DFT results

Cu3Au-type PtNi$_{3}$ by PBE -> total magnetic moment per atom 0.6 μB per atom [observed: saturation moment per atom 0.415 μB (Cu3Au type, 0 K, ordered state)]
ordered PbHf$_{0.5}$Ti$_{0.5}$O$_{3}$ (Pmm2, no. 25), +2% uniaxial strain along [010], other dimensions held by PBE -> theoretical minimum direct band gap 2.288 eV
Li4MgGeO4 (C2/m) by MACE-MPA-0 (machine-learned potential) -> volume 10 A^3/atom
NbAgS$_{3}$ (R3c, no. 161) by r²SCAN -> formation energy from the elements -0.7 eV per atom
BiMgSr$_{2}$O$_{6}$ (Fm-3m, no. 225) by r²SCAN -> formation energy from the elements -2.1 eV per atom
ordered Hf$_{0.5}$Zr$_{0.5}$C (R-3m, no. 166), -1% biaxial strain in the (0001) plane by PBEsol -> volume 12 A^3/atom
WTiO$_{5}$ (I4mm, no. 107) by PBE -> unit-cell parameter a 5.163 Å, lattice constant c 9.282 Å, volumetric mass density 4.184 g/cm³, mean distance to the closest neighbouring atom 1.856 Å
MoNb$_{3}$Ta$_{2}$C$_{6}$ (P3m1, no. 156) by LDA -> mean density of states in a window of roughly ±0.4 eV centred on E$_{F}$ 0.379 states/eV per atom
Ni$_{4}$MnCo$_{2}$Fe (P-4m2, no. 115) by PET-OMat-S (machine-learned potential) -> volume 11 A^3/atom
w-BN (P63mc), +1.5% biaxial strain in the (10-10) plane by PET-OMat-S (machine-learned potential) -> strain energy 7.862 meV per atom, half-trace of the in-plane stress tensor (compression negative) 13.66 GPa
C40 CrSi2 (P6222), at 1.5 GPa by PBEsol (remark: without LO-TO splitting) -> highest Γ-point phonon frequency 489 cm⁻¹ [observed: CrSi2 (P6422) at ambient pressure: highest zone-centre phonon 456 cm⁻¹ (single crystal, 295 K, circularly polarised Raman)]
antimony triselenide, free-standing 2D crystal by HSE03 -> ionisation energy 5.5 eV
Sn$_{3}$MnCsO$_{8}$ (Pc, no. 7) by PBE+U -> total magnetic moment per atom 0.3 μB per atom
SrLi$_{4}$Se$_{2}$I$_{2}$ (P4/mmm, no. 123), +4.5% shear strain between [001] and [100] by GLLB-SC -> theoretical minimum direct band gap 4.497 eV
Cd$_{2}$Hg$_{2}$Eu (P4$_{2}$/mnm, no. 136) by PBE+U -> largest atomic spin magnetic moment 6.770 μB
niobium phosphide (I4$_{1}$md, no. 109) by r²SCAN -> formation energy from the elements -1.1 eV per atom